Relaxed structures from a DFT study of Co on Sb's site in Sb2S3 (Pnma)

They can include metastable forms and reference structures, such as a clean host or a free molecule. Learned potentials proposed many of the starting structures, and made any amorphous part.

A periodic cell (1 Co, 36 S and 23 Sb atoms, charge -4, net moment 2 μB), relaxed in DD-RSH-CAM:
60
Lattice="0 0 -11.2231 0 -11.4668 0 -11.522 0 0" pbc="T T T"
S -10.484 -0.899 -10.84
Sb -9.614 -6.994 -10.694
Sb -1.778 -7.026 -10.72
Sb -5.683 -6.962 -10.376
S -2.289 -1.46 -10.189
S -6.023 -1.519 -10.037
S -1.741 -9.29 -9.725
S -9.672 -9.215 -9.694
S -5.737 -9.192 -9.442
Sb -4.056 -2.608 -8.982
Sb -10.935 -2.392 -9.02
S -11.491 -6.319 -8.863
S -7.618 -6.286 -8.761
S -3.761 -6.334 -8.756
Sb -7.902 -2.776 -8.636
Sb -7.594 -8.261 -7.258
S -7.741 -0.688 -7.274
S -3.892 -0.66 -7.298
S -11.348 -0.596 -7.278
Sb -3.771 -8.269 -7.211
Sb -11.458 -8.211 -7.226
S -1.923 -3.551 -6.479
S -5.766 -3.531 -6.376
S -9.537 -3.502 -6.331
S -5.692 -7.247 -5.959
S -1.892 -7.164 -5.954
S -9.582 -7.134 -6.022
Sb -1.933 -1.305 -5.592
Sb -5.713 -1.259 -5.524
Sb -9.581 -1.176 -5.507
S -7.663 -9.988 -4.69
Sb -7.702 -4.59 -4.687
Sb -3.816 -4.587 -4.675
S -3.764 -10.083 -4.574
S -11.47 -10.005 -4.611
Sb -0.122 -4.611 -4.637
S -3.807 -2.271 -3.791
S -0.037 -2.309 -3.766
S -7.623 -2.368 -3.65
Sb -9.577 -8.886 -3.448
Sb -5.764 -9.054 -3.341
Sb -1.923 -9.008 -3.302
S -9.639 -5.196 -2.976
S -5.705 -5.193 -2.914
S -1.95 -5.115 -2.926
S -9.6 -10.818 -1.894
S -5.791 -11.007 -1.846
S -1.772 -10.928 -1.701
Sb -9.689 -3.09 -1.585
Sb -5.813 -3.153 -1.466
Sb -1.956 -2.969 -1.187
S -3.796 -8.079 -1.082
S -7.618 -8.045 -1.077
S -11.459 -7.869 -1.122
S -7.761 -4.171 -0.256
Sb -7.785 -10.326 -0.181
Co -11.401 -10.146 -0.176
S -3.841 -4.3 -0.199
S -11.505 -4.237 -0.236
Sb -3.632 -10.322 -0.036

A periodic cell (1 Co, 36 S and 23 Sb atoms, net moment 4 μB), relaxed in DD-RSH-CAM with forces of up to 0.10 eV/Å left:
60
Lattice="0 0 -11.2231 0 -11.4668 0 -11.522 0 0" pbc="T T T"
Sb -3.69 -10.257 -11.191
Sb -1.836 -6.9 -10.658
Sb -9.601 -7.14 -10.507
Sb -5.718 -6.921 -10.389
S -5.806 -1.456 -10.139
S -9.628 -1.427 -10.142
S -1.967 -1.426 -10.147
S -1.766 -9.159 -9.673
S -9.749 -9.372 -9.601
S -5.75 -9.146 -9.416
Sb -7.715 -2.537 -8.9
Sb -3.876 -2.524 -8.89
Sb -0.037 -2.509 -8.918
S -11.422 -6.297 -8.844
S -7.777 -6.333 -8.763
S -3.846 -6.25 -8.745
S -3.857 -0.544 -7.35
Sb -3.836 -8.245 -7.279
S -7.708 -0.565 -7.345
S -0.027 -0.549 -7.347
Sb -7.688 -8.33 -7.195
Sb -11.515 -8.23 -7.195
S -9.626 -3.442 -6.581
S -5.763 -3.436 -6.597
S -1.936 -3.443 -6.58
S -5.783 -7.242 -5.994
S -1.888 -7.12 -6.007
S -9.597 -7.208 -5.928
Sb -9.627 -1.193 -5.617
Sb -5.792 -1.201 -5.611
Sb -1.945 -1.187 -5.632
Sb -7.688 -4.549 -4.849
Sb -3.833 -4.544 -4.84
Sb -0.002 -4.544 -4.839
S -7.693 -10.052 -4.544
S -0.024 -10.059 -4.54
S -3.799 -10.007 -4.499
S -7.688 -2.298 -3.888
S -3.868 -2.303 -3.867
S -0.015 -2.3 -3.859
Sb -9.61 -9.007 -3.272
Sb -5.762 -8.997 -3.248
Sb -1.89 -9.001 -3.224
S -9.591 -5.162 -3.116
S -5.772 -5.201 -3.114
S -1.934 -5.161 -3.099
S -5.76 -10.939 -1.74
S -9.718 -10.918 -1.65
S -1.774 -10.878 -1.596
Sb -9.592 -3.173 -1.586
Sb -5.774 -3.231 -1.574
Sb -1.93 -3.156 -1.591
S -11.425 -7.689 -1.077
S -7.723 -8.067 -0.983
S -3.832 -8.026 -1.005
S -7.703 -4.296 -0.311
S -3.838 -4.262 -0.317
S -11.518 -4.197 -0.313
Sb -7.759 -10.366 -0.064
Co -11.47 -9.933 -0.135

A periodic cell (1 Co, 36 S and 23 Sb atoms, net moment 4 μB), relaxed in DD-RSH-CAM with forces of up to 0.11 eV/Å left:
60
Lattice="0 0 -11.2231 0 -11.4668 0 -11.522 0 0" pbc="T T T"
Sb -3.713 -10.279 -11.187
Sb -1.857 -6.897 -10.617
Sb -9.622 -7.152 -10.517
Sb -5.73 -6.953 -10.458
S -5.801 -1.46 -10.134
S -9.619 -1.44 -10.14
S -1.961 -1.43 -10.142
S -1.781 -9.18 -9.675
S -9.765 -9.393 -9.625
S -5.744 -9.151 -9.421
Sb -7.709 -2.544 -8.891
Sb -3.871 -2.523 -8.88
Sb -0.031 -2.509 -8.91
S -11.444 -6.321 -8.839
S -7.809 -6.345 -8.799
S -3.816 -6.268 -8.778
Sb -3.84 -8.242 -7.285
S -7.705 -0.564 -7.348
S -3.853 -0.54 -7.35
S -0.021 -0.546 -7.345
Sb -7.698 -8.316 -7.209
Sb -11.518 -8.24 -7.166
S -9.619 -3.436 -6.577
S -5.761 -3.429 -6.592
S -1.931 -3.435 -6.576
S -5.791 -7.213 -6.027
S -1.889 -7.116 -6
S -9.596 -7.194 -5.926
Sb -9.618 -1.186 -5.614
Sb -5.79 -1.191 -5.609
Sb -1.94 -1.179 -5.626
Sb -11.521 -4.537 -4.831
Sb -7.69 -4.542 -4.846
Sb -3.829 -4.538 -4.834
S -7.688 -10.047 -4.556
S -3.792 -10.004 -4.502
S -0.016 -10.033 -4.526
S -7.682 -2.291 -3.885
S -3.864 -2.297 -3.866
S -0.013 -2.292 -3.858
Sb -9.597 -8.991 -3.26
Sb -5.757 -9.005 -3.269
Sb -1.883 -8.99 -3.203
S -9.588 -5.159 -3.11
S -5.769 -5.192 -3.11
S -1.93 -5.158 -3.097
S -5.763 -10.944 -1.75
S -9.714 -10.901 -1.645
S -1.781 -10.87 -1.589
Sb -9.587 -3.171 -1.576
Sb -5.766 -3.223 -1.568
Sb -1.92 -3.16 -1.58
S -11.442 -7.702 -1.121
S -7.695 -8.077 -0.973
S -3.856 -8.041 -0.996
S -7.691 -4.293 -0.311
S -3.829 -4.266 -0.314
S -11.508 -4.202 -0.306
Sb -7.762 -10.38 -0.063
Co -11.503 -9.928 -0.11

A periodic cell (1 Co, 36 S and 23 Sb atoms, charge +2, net moment 2 μB), relaxed in DD-RSH-CAM with forces of up to 0.13 eV/Å left:
60
Lattice="0 0 -11.2231 0 -11.4668 0 -11.522 0 0" pbc="T T T"
Sb -7.62 -10.237 -11.152
Sb -3.93 -10.249 -11.138
Co -11.508 -9.812 -10.986
Sb -9.705 -6.877 -10.622
Sb -1.831 -6.894 -10.598
Sb -5.761 -6.872 -10.374
S -9.622 -1.428 -10.159
S -5.786 -1.41 -10.17
S -1.946 -1.44 -10.164
S -5.774 -9.338 -9.591
S -9.675 -9.154 -9.54
S -1.824 -9.159 -9.509
Sb -7.713 -2.505 -8.919
Sb -3.849 -2.514 -8.92
Sb -0.018 -2.541 -8.937
S -7.585 -6.393 -8.678
S -3.931 -6.419 -8.691
S -11.514 -6.24 -8.748
Sb 0 -8.331 -7.427
S -0.007 -0.569 -7.38
S -7.687 -0.55 -7.345
S -3.853 -0.558 -7.348
Sb -7.606 -8.308 -7.103
Sb -3.895 -8.34 -7.096
S -9.596 -3.466 -6.604
S -1.92 -3.466 -6.609
S -5.76 -3.441 -6.576
S -1.956 -7.259 -5.962
S -9.534 -7.245 -5.933
S -5.737 -7.296 -5.774
Sb -9.611 -1.219 -5.66
Sb -1.934 -1.219 -5.66
Sb -5.772 -1.211 -5.604
S -0.028 -10.005 -4.834
Sb -11.51 -4.536 -4.84
Sb -7.657 -4.534 -4.846
Sb -3.841 -4.532 -4.847
S -7.779 -10.102 -4.356
S -3.775 -10.084 -4.378
S -7.679 -2.299 -3.865
S -3.841 -2.297 -3.867
S -0.002 -2.316 -3.857
Sb -9.713 -8.765 -3.679
Sb -1.841 -8.773 -3.646
Sb -5.782 -8.92 -3.127
S -9.585 -5.183 -3.106
S -5.749 -5.207 -3.106
S -1.915 -5.183 -3.108
S -5.754 -10.954 -1.663
S -10.587 -10.942 -1.749
S -1.057 -10.85 -1.746
Sb -9.561 -3.213 -1.562
Sb -5.742 -3.234 -1.578
Sb -1.919 -3.219 -1.562
S -7.784 -8.108 -1.064
S -3.733 -8.121 -1.043
S 0 -7.723 -0.948
S -7.643 -4.302 -0.289
S -3.834 -4.303 -0.288
S -11.495 -4.222 -0.279

A periodic cell (1 Co, 36 S and 23 Sb atoms, charge -4), relaxed in DD-RSH-CAM:
60
Lattice="0 0 -11.2231 0 -11.4668 0 -11.522 0 0" pbc="T T T"
S -10.621 -0.73 -10.905
Sb -9.546 -6.929 -10.753
Sb -1.752 -7.093 -10.682
Sb -5.62 -7.118 -10.438
S -2.309 -1.447 -10.156
S -9.787 -9.303 -10.096
S -6.033 -1.497 -10.018
S -1.491 -9.45 -9.904
S -5.819 -9.345 -9.543
Sb -4.058 -2.61 -8.971
Sb -11.051 -2.202 -9.046
S -7.82 -6.451 -8.881
S -11.314 -6.435 -8.912
S -3.685 -6.485 -8.808
Sb -7.936 -2.715 -8.697
Sb -10.97 -8.362 -7.297
S -7.743 -0.668 -7.256
S -11.348 -0.474 -7.269
Sb -8.033 -8.316 -7.207
S -3.914 -0.69 -7.23
Sb -3.76 -8.179 -6.903
S -1.885 -3.523 -6.476
S -9.615 -3.457 -6.342
S -5.805 -3.538 -6.347
S -1.928 -7.085 -5.763
S -9.558 -6.926 -5.826
S -5.517 -7.009 -5.738
Sb -9.6 -1.121 -5.559
Sb -2.056 -1.32 -5.477
Sb -5.714 -1.272 -5.442
Sb -4.008 -4.751 -4.752
Sb -7.828 -4.554 -4.692
Sb -0.26 -4.572 -4.677
S -7.712 -9.963 -4.572
S -11.444 -9.889 -4.605
S -3.735 -10.113 -4.55
S -3.83 -2.271 -3.797
S -0.073 -2.327 -3.687
S -7.66 -2.347 -3.63
Sb -1.849 -8.854 -3.385
Sb -5.702 -9.023 -3.294
Sb -9.554 -8.778 -3.306
S -9.647 -5.192 -2.939
S -5.75 -5.206 -2.918
S -1.992 -5.142 -2.891
S -5.697 -11.048 -1.881
S -9.729 -10.744 -1.847
S -1.595 -10.879 -1.719
Sb -9.671 -3.125 -1.603
Sb -5.792 -3.179 -1.444
S -0.011 -7.994 -1.251
Sb -1.946 -3.085 -1.323
S -7.521 -8.114 -1.174
S -3.767 -8.09 -1.011
Co -11.365 -10.067 -0.33
Sb -7.656 -10.361 -0.168
S -3.862 -4.309 -0.162
S -11.503 -4.207 -0.203
S -7.721 -4.186 -0.227
Sb -3.494 -10.435 -0.08

A periodic cell (1 Co, 36 S and 23 Sb atoms, charge -4, net moment 2 μB), relaxed in DD-RSH-CAM:
60
Lattice="0 0 -11.2231 0 -11.4668 0 -11.522 0 0" pbc="T T T"
Sb -3.62 -10.365 -11.209
S -10.53 -0.852 -10.88
Sb -1.804 -7.071 -10.735
Sb -9.575 -6.986 -10.697
Sb -5.697 -7.006 -10.349
S -2.294 -1.457 -10.186
S -6.018 -1.514 -10.034
S -9.7 -9.29 -9.912
S -1.753 -9.297 -9.692
S -5.777 -9.231 -9.437
Sb -4.043 -2.619 -8.988
Sb -10.967 -2.336 -9.045
S -11.407 -6.359 -8.911
S -7.771 -6.374 -8.823
S -3.799 -6.315 -8.766
Sb -7.898 -2.768 -8.682
S -7.728 -0.695 -7.275
S -3.905 -0.673 -7.278
S -11.331 -0.558 -7.293
Sb -7.837 -8.317 -7.21
Sb -11.373 -8.203 -7.209
Sb -3.765 -8.197 -7.122
S -1.888 -3.529 -6.488
S -5.774 -3.538 -6.358
S -9.573 -3.488 -6.333
S -1.758 -7.11 -6.007
S -9.593 -7.033 -5.949
S -5.404 -7.106 -5.74
Sb -2.014 -1.309 -5.552
Sb -9.599 -1.149 -5.553
Sb -5.726 -1.26 -5.498
S -7.641 -9.908 -4.69
Sb -7.799 -4.583 -4.691
Sb -3.956 -4.634 -4.696
Sb -0.22 -4.573 -4.657
S -3.719 -10.113 -4.574
S -11.47 -9.961 -4.575
S -3.817 -2.253 -3.791
S -7.644 -2.369 -3.654
S -0.059 -2.304 -3.729
Sb -5.655 -9.023 -3.331
Sb -9.515 -8.866 -3.339
Sb -1.857 -8.994 -3.233
S -9.644 -5.199 -2.962
S -5.724 -5.179 -2.909
S -1.979 -5.134 -2.898
S -9.539 -10.878 -1.957
S -5.715 -11.028 -1.882
S -1.729 -10.931 -1.658
Sb -9.692 -3.102 -1.609
Sb -5.812 -3.135 -1.45
Sb -1.953 -3.04 -1.263
S -7.576 -8.09 -1.159
S -0.017 -7.965 -1.194
S -3.793 -8.096 -1.035
Sb -7.74 -10.357 -0.221
Co -11.376 -10.144 -0.248
S -3.863 -4.292 -0.183
S -11.494 -4.236 -0.234
S -7.745 -4.159 -0.245

A periodic cell (1 Co, 36 S and 23 Sb atoms, charge -1, net moment 1 μB), relaxed in DD-RSH-CAM:
60
Lattice="0 0 -11.2231 0 -11.4668 0 -11.522 0 0" pbc="T T T"
Sb -9.679 -6.929 -10.693
Sb -1.836 -6.928 -10.683
Sb -5.754 -6.927 -10.35
S -5.791 -1.481 -10.114
S -1.966 -1.452 -10.123
S -9.62 -1.435 -10.128
S -9.769 -9.207 -9.726
S -1.731 -9.199 -9.728
S -5.766 -9.16 -9.389
Sb -7.715 -2.559 -8.894
Sb -3.866 -2.57 -8.887
Sb -0.026 -2.521 -8.89
S -11.509 -6.262 -8.85
S -7.679 -6.274 -8.726
S -3.826 -6.293 -8.731
S -0.015 -0.548 -7.351
Sb -7.668 -8.24 -7.251
S -7.708 -0.574 -7.349
S -3.85 -0.581 -7.348
Sb -3.817 -8.257 -7.238
Sb -11.502 -8.175 -7.22
S -9.621 -3.451 -6.569
S -5.771 -3.44 -6.585
S -1.911 -3.449 -6.574
S -1.881 -7.148 -5.952
S -5.736 -7.306 -5.93
S -9.604 -7.147 -5.94
Sb -9.62 -1.188 -5.62
Sb -5.784 -1.191 -5.614
Sb -1.945 -1.187 -5.62
Sb -7.687 -4.561 -4.84
Sb -3.828 -4.56 -4.834
Sb -11.516 -4.541 -4.827
S -0.012 -10.051 -4.55
S -7.741 -10.1 -4.5
S -3.792 -10.104 -4.51
S -7.681 -2.305 -3.888
S -3.857 -2.3 -3.891
S -0.007 -2.297 -3.847
Sb -1.921 -9.021 -3.25
Sb -5.772 -9.104 -3.203
Sb -9.626 -9.011 -3.249
S -9.582 -5.153 -3.091
S -5.757 -5.181 -3.104
S -1.934 -5.149 -3.09
S -5.745 -11.034 -1.713
S -9.79 -10.891 -1.594
S -1.744 -10.895 -1.589
Sb -5.75 -3.196 -1.563
Sb -9.574 -3.141 -1.591
Sb -1.92 -3.137 -1.586
S -11.514 -7.689 -1.145
S -7.678 -8.093 -1.039
S -3.844 -8.085 -1.025
S -7.671 -4.262 -0.324
S -3.82 -4.26 -0.323
S -11.506 -4.165 -0.313
Co -11.513 -9.928 -0.135
Sb -7.838 -10.306 -0.002
Sb -3.693 -10.306 -0.004

A periodic cell (1 Co, 36 S and 23 Sb atoms, charge -1, net moment 3 μB), relaxed in DD-RSH-CAM:
60
Lattice="0 0 -11.2231 0 -11.4668 0 -11.522 0 0" pbc="T T T"
Sb -9.677 -6.943 -10.672
Sb -1.846 -6.941 -10.66
Sb -5.757 -6.908 -10.338
S -5.791 -1.475 -10.117
S -1.959 -1.453 -10.13
S -9.626 -1.435 -10.136
S -9.73 -9.203 -9.675
S -1.773 -9.193 -9.675
S -5.762 -9.147 -9.391
Sb -3.866 -2.56 -8.886
Sb -7.716 -2.549 -8.893
Sb -0.025 -2.527 -8.895
S -11.51 -6.264 -8.838
S -7.675 -6.259 -8.716
S -3.833 -6.279 -8.721
S -7.708 -0.568 -7.351
S -0.015 -0.554 -7.351
S -3.85 -0.575 -7.35
Sb -3.819 -8.252 -7.23
Sb -11.502 -8.184 -7.224
Sb -7.664 -8.234 -7.241
S -9.618 -3.45 -6.571
S -5.771 -3.437 -6.591
S -1.914 -3.448 -6.576
S -1.878 -7.152 -5.952
S -5.736 -7.29 -5.919
S -9.607 -7.15 -5.941
Sb -9.622 -1.187 -5.62
Sb -5.785 -1.193 -5.612
Sb -1.944 -1.187 -5.62
Sb -7.688 -4.561 -4.84
Sb -3.826 -4.561 -4.834
Sb -11.515 -4.543 -4.832
S -0.014 -10.069 -4.554
S -7.728 -10.093 -4.518
S -3.809 -10.097 -4.523
S -7.682 -2.305 -3.885
S -3.856 -2.302 -3.888
S -0.007 -2.299 -3.849
Sb -9.62 -9.032 -3.261
Sb -1.929 -9.038 -3.261
Sb -5.776 -9.079 -3.211
S -9.584 -5.158 -3.092
S -5.757 -5.181 -3.105
S -1.931 -5.153 -3.092
S -5.748 -11.017 -1.72
S -9.741 -10.925 -1.628
S -1.783 -10.92 -1.618
Sb -5.75 -3.197 -1.563
Sb -9.578 -3.148 -1.592
Sb -1.917 -3.145 -1.587
S -11.519 -7.709 -1.147
S -7.689 -8.089 -1.045
S -3.837 -8.079 -1.031
S -7.672 -4.258 -0.321
S -3.821 -4.259 -0.32
S -11.506 -4.179 -0.317
Co -11.498 -9.904 -0.149
Sb -7.82 -10.304 -0.011
Sb -3.701 -10.301 -0.011

A periodic cell (1 Co, 36 S and 23 Sb atoms, charge +1, net moment 3 μB), relaxed in DD-RSH-CAM with forces of up to 0.10 eV/Å left:
60
Lattice="0 0 -11.2231 0 -11.4668 0 -11.522 0 0" pbc="T T T"
Sb -3.706 -10.224 -11.143
Sb -1.917 -6.849 -10.568
Sb -5.764 -6.954 -10.483
Sb -9.691 -7.474 -10.275
S -9.576 -1.462 -10.174
S -5.774 -1.442 -10.178
S -1.924 -1.382 -10.169
S -1.841 -9.151 -9.654
S -9.864 -9.695 -9.508
S -5.742 -9.148 -9.434
S -7.97 -6.411 -8.876
Sb -7.662 -2.553 -8.926
Sb -3.831 -2.479 -8.907
Sb -0.006 -2.5 -8.936
S -11.417 -6.39 -8.818
S -3.835 -6.247 -8.775
S -7.665 -0.577 -7.375
S -11.508 -0.545 -7.359
S -3.832 -0.51 -7.366
Sb -3.874 -8.264 -7.342
Sb -7.746 -8.422 -7.087
Sb -0.046 -8.335 -7.051
S -9.583 -3.443 -6.605
S -5.72 -3.433 -6.604
S -1.904 -3.428 -6.604
S -5.853 -7.188 -6.1
S -1.919 -7.122 -6.013
S -9.626 -7.227 -5.896
Sb -9.59 -1.2 -5.644
Sb -5.756 -1.195 -5.633
Sb -1.91 -1.19 -5.631
Sb -11.483 -4.528 -4.837
Sb -7.643 -4.529 -4.84
Sb -3.783 -4.524 -4.845
S -7.711 -9.99 -4.615
S -0.056 -9.993 -4.551
S -3.832 -9.937 -4.482
S -11.507 -2.275 -3.887
S -7.647 -2.282 -3.892
S -3.823 -2.282 -3.892
Sb -9.63 -8.95 -3.305
Sb -5.792 -8.924 -3.291
Sb -1.934 -8.907 -3.23
S -9.567 -5.155 -3.121
S -5.722 -5.186 -3.122
S -1.886 -5.143 -3.1
S -5.846 -10.866 -1.786
S -9.718 -10.901 -1.708
S -1.787 -10.793 -1.618
Sb -9.552 -3.17 -1.578
Sb -5.728 -3.212 -1.578
Sb -1.889 -3.143 -1.577
S -3.876 -7.991 -0.989
S -11.284 -7.617 -0.914
S -7.855 -8.027 -0.819
S -7.645 -4.287 -0.33
S -3.787 -4.26 -0.313
S -11.49 -4.175 -0.302
Co -11.504 -9.977 -0.16
Sb -7.773 -10.442 -0.105

A periodic cell (1 Co, 36 S and 23 Sb atoms, charge +1, net moment 5 μB), relaxed in DD-RSH-CAM:
60
Lattice="0 0 -11.2231 0 -11.4668 0 -11.522 0 0" pbc="T T T"
Sb -7.796 -10.337 -11.219
Sb -3.739 -10.325 -11.211
Sb -9.633 -7.015 -10.518
Sb -5.768 -6.996 -10.537
Sb -1.918 -6.966 -10.534
S -5.772 -1.454 -10.146
S -9.596 -1.403 -10.143
S -1.955 -1.419 -10.134
S -9.766 -9.285 -9.651
S -1.782 -9.242 -9.661
S -5.769 -9.152 -9.429
Sb -7.693 -2.523 -8.902
Sb -3.853 -2.532 -8.889
Sb -0.01 -2.491 -8.921
S -7.813 -6.316 -8.824
S -3.747 -6.315 -8.798
S -0.004 -6.304 -8.828
S -7.684 -0.552 -7.345
S -3.841 -0.553 -7.337
S -0.002 -0.54 -7.332
Sb -7.704 -8.291 -7.247
Sb -3.832 -8.287 -7.249
Sb -0.002 -8.241 -7.156
S -9.595 -3.442 -6.573
S -5.756 -3.434 -6.581
S -1.91 -3.444 -6.576
S -5.772 -7.177 -6.083
S -9.615 -7.161 -5.947
S -1.907 -7.165 -5.938
Sb -9.598 -1.195 -5.617
Sb -5.766 -1.195 -5.61
Sb -1.921 -1.198 -5.616
Sb -11.509 -4.55 -4.826
Sb -7.68 -4.546 -4.84
Sb -3.817 -4.542 -4.835
S -7.724 -9.989 -4.526
S -3.813 -10 -4.513
S -0.01 -10.014 -4.505
S -7.658 -2.303 -3.856
S -3.856 -2.294 -3.863
S -11.517 -2.297 -3.848
Sb -9.637 -8.985 -3.209
Sb -5.763 -9.028 -3.22
Sb -1.896 -9.002 -3.201
S -9.584 -5.17 -3.102
S -5.752 -5.223 -3.108
S -1.918 -5.158 -3.1
S -5.769 -10.972 -1.727
S -9.724 -10.875 -1.616
S -1.812 -10.889 -1.604
Sb -5.741 -3.267 -1.569
Sb -9.58 -3.178 -1.593
Sb -1.909 -3.171 -1.577
S -0.001 -7.707 -1.267
S -7.665 -8.069 -1.002
S -3.881 -8.067 -1.013
S -7.681 -4.29 -0.309
S -3.788 -4.307 -0.307
S -11.498 -4.191 -0.302
Co -0.011 -9.868 -0.152

A periodic cell (1 Co, 36 S and 23 Sb atoms, charge +4), relaxed in DD-RSH-CAM:
60
Lattice="0 0 -11.2231 0 -11.4668 0 -11.522 0 0" pbc="T T T"
Sb -8.797 -10.286 -11.154
Sb -10.561 -7.112 -10.602
Sb -6.684 -7.118 -10.47
Sb -2.804 -6.978 -10.325
S -4.827 -1.032 -10.252
S -1.004 -0.931 -10.304
S -8.763 -1.549 -10.175
S -2.697 -9.437 -9.806
S -10.821 -9.453 -9.728
S -6.414 -9.442 -9.584
Sb -2.889 -1.993 -9.035
Sb -10.734 -2.296 -8.91
S -8.564 -6.601 -8.772
S -4.658 -6.494 -8.688
S -0.931 -6.508 -8.727
Sb -6.947 -2.435 -8.678
S -6.95 -0.374 -7.292
S -10.532 -0.348 -7.26
S -2.91 -0.252 -7.261
Sb -8.549 -8.52 -7.183
Sb -4.657 -8.485 -7.107
Sb -0.865 -8.481 -7.049
S -8.708 -3.343 -7.019
S -4.834 -3.442 -6.733
S -1.069 -3.429 -6.716
S -6.641 -7.518 -5.915
S -10.412 -7.427 -5.934
S -2.756 -7.325 -5.887
Sb -8.706 -1.208 -5.685
Sb -4.822 -1.226 -5.607
Sb -1.022 -1.186 -5.646
Sb -2.918 -4.336 -5.103
Sb -10.577 -4.475 -4.757
Sb -6.783 -4.515 -4.811
S -8.623 -10.466 -4.458
S -4.611 -10.027 -4.41
S -0.962 -9.975 -4.412
S -10.428 -2.103 -3.993
S -6.948 -2.148 -4.014
S -2.979 -2.135 -3.918
S -4.96 -5.094 -3.205
S -0.924 -5.017 -3.192
Sb -6.591 -9.238 -3.125
Sb -2.817 -8.82 -3.13
S -8.718 -5.137 -3.074
Sb -10.637 -9.099 -3.003
Sb -4.913 -3.089 -1.693
S -6.428 -11.168 -1.571
Sb -0.995 -3.011 -1.648
S -2.652 -10.843 -1.508
Sb -8.691 -3.135 -1.489
S -10.836 -11.018 -1.431
S -4.866 -8.055 -1.255
S -0.8 -8.158 -1.109
S -8.573 -8.049 -1.01
S -2.937 -3.997 -0.435
S -10.704 -4.081 -0.254
S -6.73 -4.135 -0.283
Sb -4.654 -10.208 -0.084
Co -0.975 -10.144 -0.04

A periodic cell (1 Co, 36 S and 23 Sb atoms, charge +4, net moment 2 μB), relaxed in DD-RSH-CAM with forces of up to 0.11 eV/Å left:
60
Lattice="0 0 -11.2231 0 -11.4668 0 -11.522 0 0" pbc="T T T"
Co -0.944 -10.221 -11.218
Sb -8.729 -10.297 -11.134
Sb -10.546 -7.146 -10.663
Sb -6.665 -7.05 -10.468
Sb -2.824 -7.019 -10.368
S -1.008 -1.142 -10.188
S -4.845 -1.038 -10.22
S -8.793 -1.558 -10.129
S -2.849 -9.429 -9.705
S -10.637 -9.38 -9.583
S -6.424 -9.355 -9.556
Sb -2.96 -2.109 -8.966
Sb -10.738 -2.454 -8.901
S -8.499 -6.456 -8.802
S -0.952 -6.48 -8.792
S -4.648 -6.375 -8.729
Sb -6.94 -2.453 -8.69
S -10.569 -0.424 -7.258
S -6.913 -0.396 -7.3
Sb -8.526 -8.412 -7.244
S -2.886 -0.284 -7.242
Sb -4.651 -8.387 -7.148
Sb -0.859 -8.426 -7.138
S -8.649 -3.351 -6.936
S -4.864 -3.453 -6.683
S -1.103 -3.41 -6.72
S -10.434 -7.4 -5.978
S -6.62 -7.415 -5.924
S -2.724 -7.318 -5.887
Sb -8.686 -1.19 -5.678
Sb -4.836 -1.219 -5.588
Sb -1.011 -1.183 -5.649
Sb -2.922 -4.362 -5.038
Sb -10.597 -4.463 -4.756
Sb -6.766 -4.492 -4.827
S -8.608 -10.435 -4.557
S -4.663 -10.014 -4.506
S -0.962 -10.122 -4.409
S -10.483 -2.058 -4.016
S -6.933 -2.119 -3.993
S -2.923 -2.106 -3.921
Sb -6.631 -9.242 -3.179
S -4.938 -5.061 -3.178
S -0.942 -4.976 -3.177
Sb -2.841 -8.998 -3.095
S -8.746 -5.086 -3.08
Sb -10.635 -9.149 -2.932
Sb -4.91 -3.056 -1.671
S -6.478 -11.149 -1.595
Sb -1.017 -3.002 -1.58
S -10.591 -11.13 -1.483
S -2.839 -10.977 -1.537
Sb -8.729 -3.088 -1.494
S -4.835 -8.063 -1.306
S -0.752 -8.049 -1.238
S -8.563 -8.052 -1.047
S -2.962 -4.015 -0.398
S -10.697 -4.112 -0.259
S -6.758 -4.094 -0.312
Sb -4.706 -10.201 -0.071

A periodic cell (36 S and 24 Sb atoms), relaxed in HSE06:
60
Lattice="0 0 -11.2231 0 -11.4668 0 -11.522 0 0" pbc="T T T"
Sb -9.514 -6.914 -10.486
Sb -5.675 -6.909 -10.482
Sb -1.837 -6.915 -10.493
S -9.635 -1.448 -10.17
S -5.793 -1.445 -10.167
S -1.951 -1.438 -10.17
S -9.593 -9.145 -9.494
S -5.751 -9.145 -9.495
S -1.91 -9.149 -9.504
Sb -7.712 -2.512 -8.912
Sb -3.868 -2.518 -8.926
Sb -0.033 -2.52 -8.923
S -11.509 -6.262 -8.75
S -7.655 -6.259 -8.743
S -3.823 -6.261 -8.745
S -3.862 -0.551 -7.376
S -0.027 -0.556 -7.372
S -7.705 -0.549 -7.369
Sb -11.508 -8.236 -7.205
Sb -7.668 -8.238 -7.223
Sb -3.827 -8.237 -7.209
S -9.613 -3.438 -6.614
S -5.777 -3.433 -6.613
S -1.932 -3.435 -6.623
S -9.587 -7.179 -5.954
S -5.744 -7.183 -5.95
S -1.906 -7.181 -5.94
Sb -1.953 -1.192 -5.66
Sb -9.638 -1.199 -5.635
Sb -5.787 -1.193 -5.636
Sb -7.702 -4.553 -4.871
Sb -3.849 -4.547 -4.881
Sb -0.014 -4.546 -4.881
S -7.704 -10.029 -4.554
S -3.858 -10.025 -4.552
S -0.02 -10.029 -4.554
S -7.696 -2.308 -3.905
S -3.86 -2.31 -3.9
S -0.015 -2.309 -3.897
Sb -9.614 -8.962 -3.303
Sb -5.778 -8.955 -3.301
Sb -1.932 -8.956 -3.305
S -9.618 -5.192 -3.142
S -5.765 -5.186 -3.147
S -1.927 -5.186 -3.14
S -1.933 -10.921 -1.753
S -9.616 -10.923 -1.747
S -5.778 -10.919 -1.75
Sb -9.593 -3.222 -1.61
Sb -5.764 -3.219 -1.606
Sb -1.92 -3.213 -1.613
S -11.52 -8.028 -1.001
S -7.687 -8.031 -1.003
S -3.845 -8.036 -1.008
S -11.52 -4.276 -0.352
S -7.677 -4.289 -0.348
S -3.841 -4.277 -0.347
Sb -7.712 -10.267 -0.018
Sb -3.867 -10.266 -0.017
Sb -0.039 -10.267 -0.018
